DFT results

r²SCAN0 predicts that HfTiS4 (P-3m1) (+2.4% (0001) biaxial strain) has a computed lowest direct band-gap energy E_dir of 2.008 eV.
PBEsol predicts that BaCu2AlS4 (I-42m) has a stiffness matrix element C33 of 68.86 GPa, a stiffness matrix element C44 of 21.61 GPa, a VRH Poisson's ratio of 0.348, a longitudinal sound speed in the polycrystalline material of 4.764 km/s, a vt (polycrystal) of 2.300 km/s and a Debye temperature derived from elastic moduli of 282.4 K.
r2SCAN predicts that chalcopyrite zinc silicon nitride (+1% (001) biaxial strain) has a volume of 10.3 A^3/atom.
SG4 predicts that TaNbWMo3 (Pm) (in the unit cell of TaNbWRu3) has a DOS within ~0.2 eV of EF of 0.496 states/eV per atom.
LDA predicts that AlTaO4 (Cmmm) has a lowest ω_opt(Γ) (< 0 if imaginary) of 115.8 1/cm.
HSE06+D3(BJ) predicts that Ta2AgCl12 (P-1) has a volume of 25.0 A^3/atom.
r2SCAN gives In4AlAs5 (I-4m2) a computed lowest direct band-gap energy E_dir of 0.482 eV.
HISS predicts that Li3UO4 (I4/mmm) has a volume of 10.3 A^3/atom.
PBEsol predicts that ZrTi5N6 (P4/mmm) has a volume of 9.8 A^3/atom.
HSE06 predicts that AlB2-type chromium diboride (P6/mmm) ([1-100], [11-20] shear strain component = +0.75%) has a lowest ω_opt(Γ) (< 0 if imaginary) of 424.5 1/cm.
TPSS gives Ga5Al3Sb7As (Pm) (remark: doubtful: it includes the strain energy of another functional's geometry) a formation energy of -0.14 eV/atom.
Experiment gives unstrained YVO4 (I41/amd) a band gap of 3.7 eV (phosphor host, Eu activated). WC predicts that zircon-type yttrium orthovanadate (-1.5% (001) biaxial strain) has a computed lowest direct band-gap energy E_dir of 2.875 eV.
G0W0+BSE predicts that AlBN2 (Pc) (uniaxial strain ε = +1.5% along [001]) has an index of refraction at 589 nm (excitons included) of 2.231.
r2SCAN predicts that GaAlAsSb (Pmm2) (pressurized to 4.5 GPa) has a volume of 24.4 A^3/atom.
BEEF-vdW gives Au4MnCu (P2/m) a net magnetic moment μ of 0.72 Bohr magnetons per atom.
mBJ predicts that Sc2InN3 (I4/mmm) (pressurized to 20 GPa) has a computed lowest direct band-gap energy E_dir of 1.510 eV.
PBEsol gives InAl3Sb4 (Cm) a computed lowest direct band-gap energy E_dir of 0.922 eV.
PBEsol gives Hf2GaSb3 (P-4m2) a volume of 21.5 A^3/atom.
PBEsol+DMFT predicts that D022 VNi3 (I4/mmm) has a maximum long-time d-shell magnetic moment in the paramagnetic phase of 0.242 Bohr magnetons, a largest instantaneous d-shell magnetic moment of 1.908 Bohr magnetons and a quasiparticle mass enhancement of 1.411.
PBEsol predicts that YbLu3Co8 (P-4m2) has a formation energy of -0.24 eV/atom.
In experiments on unstrained NiGe (Pnma), the volume is 13.40 Å³/atom (diffraction). SCAN+rVV10 gives NiGe (P4/nmm) (-4.5% biaxial strain in the (110) plane) a volume of 11.9 A^3/atom.
HSE06 predicts that TaAgPtZn (I-4m2) (in the unit cell of TaRhPtZn) has a DOS within ~0.2 eV of EF of 0.169 states/eV per atom and a ⟨vF⟩ of 3.811 10⁵ m/s.
PBEsol gives GaO (Immm) (+1.5% biaxial strain in the (001) plane) a computed band gap of 1.60 eV.
PBEsol gives lithium zinc phosphide (P6_3mc) a computed lowest direct band-gap energy E_dir of 1.110 eV.
r2SCAN gives NaLa2InTe4 (P2/m) a lowest ω_opt(Γ) (< 0 if imaginary) of 39.44 1/cm.
PBEsol gives Sr2ZnS2F2 (P-4m2) a bulk modulus K of 65 GPa.
PBEsol+DMFT gives PdNiTe4 (P2/m) a maximum long-time d-shell magnetic moment in the paramagnetic phase of 0.068 Bohr magnetons, a largest instantaneous d-shell magnetic moment of 1.012 Bohr magnetons and a quasiparticle mass enhancement of 1.091.
MGGAC gives Al7As3Sb4 (R3m) a computed band gap of 1.49 eV.
PBEsol gives AuAsTe4 (C2/m) (uniaxial strain ε = +0.75% along [100]) an a of 12.69 Å, a lattice parameter b of 4.184 Å, a c of 7.117 Å, a volumetric mass density of 8.294 g/cm³, an avg. NN distance rNN of 2.831 Å and a shortest bond length from Au to its first coordination sphere of 2.805 Å.
TASK predicts that YGa2AlN4 (Pmm2) has a harmonic average of the effective mass of holes over crystal directions of 2.041 mₑ.
LDA predicts that AuAlS2 (Pccm) has a formation energy of -0.74 eV/atom.
HSE06 gives InGa3PSb3 (Pmm2) a computed band gap of 0.52 eV.